Calculated properties

Compound & Space group & Case & Method & Remark & Result & measured \\
\hline
BiGa$_3$Te$_6$ & R3m & at the lattice parameters of BiSb$_3$Te$_6$ & rVV10 & - & density of states N(E) averaged over approximately E$_F$ ± 0.2 eV 0.452 states/eV per atom & - \\
LiBa2CuP2 & P-6m2 & - & PET-MAD-S 1.6+D3(BJ) (machine-learned potential) & - & polycrystalline shear modulus in the Voigt-Reuss-Hill approximation 34.71 GPa; VRH-averaged elastic modulus E 85.12 GPa; C$_{11}$ 97.73 GPa; C$_{12}$ 26.01 GPa; C$_{13}$ 32.19 GPa; C$_{33}$ 89.78 GPa & - \\
Ta$_2$NbMn$_3$Co$_3$Ga$_3$ & Imm2 & - & SG4 & - & density of states N(E) averaged over approximately E$_F$ ± 0.4 eV 0.523 states/eV per atom; excess enthalpy over a mechanical mixture of F$\bar{4}$3m TaMnCoGa and F$\bar{4}$3m NbMnCoGa -0.195 meV atom⁻¹ & - \\
MgCd$_5$Te$_6$ & R3 & - & MACE-MPA-0+D3(BJ) (machine-learned potential) & - & mean atomic volume 34.8 Å3/atom & - \\
TaZr2S6 & P-3m1 & - & HISS+SOC & - & density of states N(E) averaged over approximately E$_F$ ± 0.2 eV 0.246 states/eV per atom & - \\
H$_2$Ba$_2$SOI$_2$ & Cm & at the lattice parameters of H$_2$Pb$_2$SOI$_2$ & r2SCAN+rVV10 & - & calculated E$_{gap}$ 2.96 eV & - \\
HgMg$_2$S$_3$ & Cm & - & HSE06 & - & max. Γ phonon freq. (computed cell) 364.1 cm^-1 & - \\
Zr$_4$CdGa & I422 & - & OFR2 & doubtful: it includes the strain energy of another functional's geometry & formation energy per atom -0.21 eV/atom & - \\
IrNiSi$_2$ & Pmc2$_1$ & - & r2SCAN-L & - & density of states N(E) averaged over approximately E$_F$ ± 0.2 eV 0.330 states/eV per atom & - \\
GaAlB$_2$N$_4$ & R3m & - & HSE06 & - & calculated E$_{gap}$ 4.01 eV & - \\
kutnahorite (CaMnC$_2$O$_6$) & - & - & DD-RSH-CAM & - & largest on-site spin moment 4.588 μB & - \\
Ba$_2$Co$_3$IrCu$_2$ & Pm & - & PBEsol & - & excess enthalpy over a mechanical mixture of R3m BaIr$_2$Cu and R3m BaCo$_2$Cu -23.99 meV atom⁻¹; isotropic Poisson ratio (VRH) 0.316; v$_L$ (polycrystal) 3.912 km/s; polycrystalline transverse sound velocity 2.030 km/s; elastic Debye temperature θ$_D$ 249.4 K & - \\
L10 MnRh & P4/mmm & - & r2SCAN+rVV10 & - & formation energy per atom -0.44 eV/atom & - \\
SrAuCuGe2 & I-4m2 & - & PET-OMat-S (machine-learned potential) & without LO-TO splitting & top zone-centre optical mode 199 cm^-1 & - \\
Pt$_2$Rb$_3$KH$_4$ & P$\bar{4}$m2 & -2.4% axial strain along [100] at fixed cross-section & PBEsol & - & calculated E$_{gap}$ 1.81 eV & - \\
Ni$_2$Fe$_3$ & Immm & - & r2SCAN & doubtful: it relaxed to a cell whose proportions differ from the given one's by over 8%; without LO-TO splitting & top zone-centre optical mode 282 cm^-1 & - \\
orthorhombic LaTaO$_4$ & - & (010)-plane biaxial strain: -3.6% & r2SCAN & without LO-TO splitting & top zone-centre optical mode 850 cm^-1 & unstrained LaTaO4 (P21/c): highest zone-centre phonon = 832 cm⁻¹ (polycrystal, 97.5% dense, infrared reflectivity fit) \\
NaLiH4O2BrI & Pm & - & r2SCAN+D3(BJ) & - & mean atomic volume 15.4 Å3/atom & - \\
ScLuTe$_3$ & Cmc2$_1$ & - & CAM-B3LYP & - & calculated minimum vertical band gap 3.797 eV & - \\
Au & - & +3% [110] uniaxial strain, lateral dimensions fixed & PBEsol & - & electron-phonon mass enhancement parameter λ 0.197; mean free path l$_e$ of conduction electrons at room temperature 30.75 nm & unstrained Au (Fm-3m): electron–phonon coupling constant = 0.13 (femtosecond pump-probe reflectivity) \\
InGaS2 & P21/m & - & HSE06 & - & min. Ga–1NN distance 2.190 Å; maximum distance from Ga to its first-shell neighbors 2.368 Å & - \\
Heusler HfPd2Sn & Fm-3m & -0.8% biaxial strain in the (001) plane & HSE06 & - & calculated E$_{gap}$ 0.00 eV & - \\
VSn & P6/mmm & - & LAK & - & mean atomic volume 20.6 Å3/atom & - \\
L21 TiNi$_2$Ga & - & - & HSE12s & - & calculated E$_{gap}$ 0.00 eV & - \\